First-principles data

K2Si2O5 (potassium disilicate) [Cc] was studied in GGA-PBE, where its formation energy equals -2.51 eV/atom. Experiment gives it a formation enthalpy of -2508.7 kJ/mol, or -2.889 eV/atom (monoclinic, 298 K).
orthorhombic tin selenide [Pnma] was studied in OFR2, where its formation energy equals -0.44 eV/atom. Experiment gives SnSe (Pnma) a formation enthalpy of -83.27 kJ/mol (298 K, Knudsen effusion mass spectrometry).
Within PET-OMATPES (a learned potential that was trained on r²SCAN), at its own relaxed structure and not DFT's, cubic strontium fluoride [Fm-3m] is found to have a formation energy of -4.25 eV/atom. When SrF2 (Fm-3m) is measured, the formation enthalpy is -1215 kJ/mol, or -4.198 eV/atom (298 K).
intermetallic RhSn2 [I4/mcm] was studied in AM05, where its formation energy equals -0.45 eV/atom.